CsCN5 (P21/c): calculated and measured properties

Volume: calculated: r²SCAN 16.42 Å³/atom | expt.: 16.35 Å³/atom (293 K, diffraction)